First-principles data

| formula | space group | system | lab value | functional | remark | result |
|---|---|---|---|---|---|---|
| monoclinic elemental chlorine (Cl) | P2₁/c, No. 14 | - | Cl (Cmce): volume 28.35 Å³/atom (100 K, diffraction) | rev-vdW-DF2 | - | cell volume per atom 26 Å³/atom |
| double perovskite CrO₆Sr₂Ta | - | (001)-layered antiferromagnetic order | - | r2SCAN meta-GGA | - | largest atomic spin magnetic moment 2.745 μB; energy difference ΔE relative to the ferromagnetically initialised solution -29.29 meV per Cr atom |
| monoclinic Cl₂HK | P2₁/m, No. 11 | - | - | BEEF-vdW | - | conduction-band effective mass 0.51 mₑ |
| tetragonal calcium hafnium niobium oxide (CaHfNb₂O₈) | I4̄m2, No. 119 | - | - | GGA-PBEsol | - | formation energy from the elements -3.0 eV per atom |
| TiBr2Cl | Amm2 | - | - | PBEsol+DMFT | - | largest paramagnetic-state d-shell local moment at long times 0.536 μB; largest instantaneous d-electron local moment 1.438 μB; quasiparticle mass enhancement 1.652 |
| monoclinic palladium niobium sulfide (PdNb₂S₆) | C2/m, No. 12 | uniaxial strain ε = +1% along [010] | - | r2SCAN+D3(BJ) | - | unit-cell parameter a 11.78 angstrom; b-axis length 3.309 angstrom; unit-cell edge length c 9.924 angstrom; theoretical density 4.612 g/cm³; mean NN distance 2.401 angstrom; minimum first-shell distance around Pd 2.326 angstrom |
| tetragonal calcium niobium oxide (Ca₂NbO₄) | I4/mmm, No. 139 | - | - | HSE06 hybrid DFT | doubtful: it includes the strain energy of another functional's geometry | formation energy from the elements -2.8 eV per atom |
| Ga2S3 | I41md | - | Ga2S3 (monoclinic, Cc): band gap 3.05 eV (single crystal, 300 K, thermoreflectance) | PBE0 | - | calculated minimum direct band gap 4.404 eV |
| orthorhombic zirconium(IV) oxide (ZrO₂) | Pca2₁, No. 29 | under biaxial strain of +1.5% in the (010) plane | - | GGA-PBEsol | - | directionally averaged hole effective mass (harmonic mean) 2.144 mₑ; strain energy per atom 5.464 meV/atom; average of the two in-plane principal stresses (tension taken as positive) 5.363 GPa |
| tetragonal V-Cu-In compound VCu₆In | P4/mmm, No. 123 | - | - | MACE-MPA-0 (machine-learned potential) | not the ground state | elastic stiffness coefficient c44 72.67 GPa; ν_H 0.351; polycrystalline longitudinal sound velocity 4.413 km s⁻¹; shear sound speed (polycrystalline) 2.112 km s⁻¹; θ_D^el 296.9 K |
| tetragonal Pt-Pd-Cu compound Pt₂Pd₃Cu | P4/mmm, No. 123 | - | - | HSE06 hybrid DFT | - | density of states within about 0.2 eV of the Fermi energy 0.913 states/eV per atom |
| orthorhombic CuIrMo₄TaW | Pmm2, No. 25 | under biaxial strain of +3% in the (010) plane | - | GGA-PBEsol | doubtful: the average over energy may be far from the value at the Fermi level itself, and can even change the other way | density of states within about 0.2 eV of the Fermi energy 1.159 states/eV per atom |
| tetragonal V-Cu compound VCu | P4/mmm, No. 123 | - | - | GGA-PBEsol | - | θ_D^el 359.6 K |
| trigonal AsITe | P3m1, No. 156 | - | - | SCAN | - | conduction-band effective mass 0.75 mₑ |
| orthorhombic titanium molybdenum germanide (TiMoGe) | Pnma, No. 62 | at p = 5 GPa | - | OFR2 | - | calculated band gap 0.0 eV |
| SnO | Pmn21 | -1% biaxial strain in the (100) plane | unstrained SnO (P4/nmm): smallest direct gap 2.27 eV | RS-DDH | - | calculated minimum direct band gap 2.783 eV |